Q: What does SevenNet-l3i5 (machine-learned potential) give for orthorhombic NbW3 in No. 65?
A: The volume per atom is 16.7 A^3/atom.

Q: What does DFT-PBEsol give for orthorhombic K3TaNb2O9 in No. 38?
A: The volume per atom is 12.8 A^3/atom.

Task: estimate the PET-MAD-S 1.6 (machine-learned potential) result for TiSiC2 in P3m1 (-1% uniaxial strain along [0001]).
Answer: volume per atom 11.7 A^3/atom

Q: What does DFT (LDA) give for tetragonal Ni4SeTe3 in No. 99?
A: The volume per atom is 18.6 A^3/atom.

Task: estimate the DFT (LDA) result for hexagonal K3P in No. 194.
Answer: volume per atom 32.2 A^3/atom

Task: estimate the DFT-PBE result for tetragonal Dy2MnIr5B2 in No. 127.
Answer: volume per atom 14.6 A^3/atom

Q: What does DFT-PBEsol give for fcc Cu?
A: The volume per atom is 11.4 A^3/atom.
Experiment gives it a volume of 11.58 Å³/atom (diffraction).

Q: What does DFT-r2SCAN give for fluorite-type CoSi2 in Fm-3m?
A: The volume per atom is 12.6 A^3/atom.
In experiments on CoSi2 (Fm-3m), the volume is 12.87 Å³/atom (diffraction).

Task: estimate the DFT-r2SCAN result for orthorhombic PbTiO3 in No. 38.
Answer: volume per atom 12.6 A^3/atom
When PbTiO3 (P4mm) is measured, the volume is 12.66 Å³/atom (90 K, diffraction).

Q: What does DFT-PBE give for monoclinic Sr4RhNbO8 in No. 12?
A: The volume per atom is 14.7 A^3/atom.

Task: estimate the DFT-r2SCAN result for WNb3 in R-3m.
Answer: volume per atom 17.3 A^3/atom

Task: estimate the PET-MAD-S 1.6 (machine-learned potential) result for monoclinic NaLiGa8 in No. 12.
Answer: volume per atom 19.1 A^3/atom

Q: What does DFT-r2SCAN give for orthorhombic Ge3Si3N8 in No. 44 (+2.25% biaxial strain parallel to (100))?
A: The volume per atom is 9.4 A^3/atom.

Task: estimate the DFT-PBE result for orthorhombic YCr2Fe10 in No. 71.
Answer: volume per atom 12.6 A^3/atom

Q: What does SevenNet-l3i5 (machine-learned potential) give for Pt8SiGe3 in P-6m2 (remark: doubtful: it relaxed to a cell whose proportions differ from the given one's by over 8%)?
A: The volume per atom is 15.7 A^3/atom.

Task: estimate the DFT-PBEsol result for orthorhombic TaWMoP3 in No. 38 (+2.4% [100] uniaxial strain).
Answer: volume per atom 14.7 A^3/atom

Q: What does PET-MAD-S 1.6 (machine-learned potential) give for Ga5AlAs6 in R3 (+1.2% biaxial strain in the (0001) plane)?
A: The volume per atom is 23.3 A^3/atom.

Task: estimate the DFT-PBE result for tetragonal BaLaCu2O6 in No. 123.
Answer: volume per atom 12.1 A^3/atom

Task: estimate the PET-OMat-S (machine-learned potential) result for monoclinic InGa2AlP4 in No. 6.
Answer: volume per atom 22.2 A^3/atom

Task: estimate the SevenNet-0 (machine-learned potential) result for L12 Pd3Fe in No. 221.
Answer: volume per atom 14.8 A^3/atom

Task: estimate the PET-OMat-S+D3(BJ) (machine-learned potential) result for Zr3Ge3N8 in R3.
Answer: volume per atom 12.7 A^3/atom

Task: estimate the DFT-PBE result for monoclinic Mg10TlIn in No. 5.
Answer: volume per atom 23.1 A^3/atom

Task: estimate the DFT-PBEsol result for monoclinic Zn4SSe2Te in No. 6.
Answer: volume per atom 22.8 A^3/atom

Task: estimate the PBEsol+D3 result for rhombohedral CsGeBr3 in No. 160 (remark: doubtful: this method may have relaxed the cell to another structure than the given one).
Answer: volume per atom 32.6 A^3/atom